Computed values

formula & symmetry & system & theory & result & expt. \\
\hline
tetragonal strontium titanate & - & - & r²SCANh & average volume per atom 11.8 A^3/atom & volume 11.84 Å³/atom (diffraction) \\
GdPt2Si2 & #129 & - & DFT-PBE & largest atomic magnetic moment 6.97 Bohr magnetons; Js 0.00 T; modulus of the electron spin polarization P(EF) 0.0 %; magnetic energy difference ΔE = E_other − EFM (lowest-energy other order) -5 meV per magnetic atom & - \\
Mg2H(BH4)3 & Cc & - & DFT-r2SCAN & volumetric mass density 0.76 g/cm^3; energy above the convex hull of competing phases 14 meV per atom; cohesion energy 3.15 eV/atom & - \\
NbNiTe2 & #53 & - & DFT-PBE & magnetic moment per atom 0.00 μ_B/atom & - \\
CrCsTe3Tl2 & #6 & - & DFT-r2SCAN & average volume per atom 40.5 A^3/atom & - \\
BaMgO6Si2 & #139 & no spin & r²SCAN+rVV10 & calculated energy gap 4.04 eV & - \\
PdSnTh & #216 & - & r²SCAN+rVV10 & formation energy per atom -0.95 eV/atom & - \\
BCSc & #194 & - & DFT-PBE & average volume per atom 9.0 A^3/atom & - \\
BCd2O6Ta & #63 & - & DFT-r2SCAN & magnetic moment per atom 0.00 μ_B/atom & - \\
GeLi2Pd & #216 & - & DFT-r2SCAN & calculated energy gap 0.00 eV & - \\
Th2ZrO6 & Imm2 & - & DFT-HSE06 & calculated energy gap 5.42 eV & - \\
Mn2GeTcO6 & R3 & - & the learned potential PET-OMATPES, at its own relaxed structure and not DFT's & V0 (MLIP-relaxed structure) 10.88 A^3/atom; formation energy ΔEf with structures relaxed and evaluated by a machine-learned interatomic potential -1.838 eV/atom; ML-potential decomposition energy (negative if stable, all structures relaxed with the same potential) 15 meV per atom & - \\
InLiMnS3 & #160 & - & DFT-r2SCAN & magnetic moment per atom 0.00 μ_B/atom & - \\
Fe3Mo2Si & #194 & - & DFT-r2SCAN & calculated energy gap 0.00 eV & - \\
HO2Pd & #4 & - & DFT-HSE06 & calculated minimum direct band gap 1.20 eV; volumetric mass density 6.54 g/cm^3; energy above the convex hull of competing phases 137 meV per atom & - \\
BFeMn & #127 & no spin & DFT-r2SCAN & average volume per atom 8.4 A^3/atom & - \\
CaMgNiSn & #216 & - & DFT-PBE & formation energy per atom -0.19 eV/atom & - \\
AsLuS & #62 & - & DFT-r2SCAN & magnetic moment per atom 0.00 μ_B/atom & - \\
BrClN2Ti2 & #7 & - & r²SCAN+rVV10 & average volume per atom 22.1 A^3/atom & - \\
MgMn3Te4 & P63/mmc & - & DFT-r2SCAN & volumetric mass density 5.80 g/cm^3; cohesion energy 3.22 eV/atom & - \\
In2STe & #8 & - & r²SCAN+rVV10 & formation energy per atom -0.54 eV/atom & - \\
Ba2I2Pt & #62 & - & DFT-HSE06 & calculated minimum direct band gap 2.58 eV & - \\
InOBr & Pmmn & - & vdW-DF3-opt2 & volumetric mass density 5.43 g/cm^3; energy above the convex hull of competing phases -1 meV per atom & - \\
Li2S3Zr & #12 & - & DFT-r2SCAN & first-stage gravimetric sulfur release capacity 8.0 % & - \\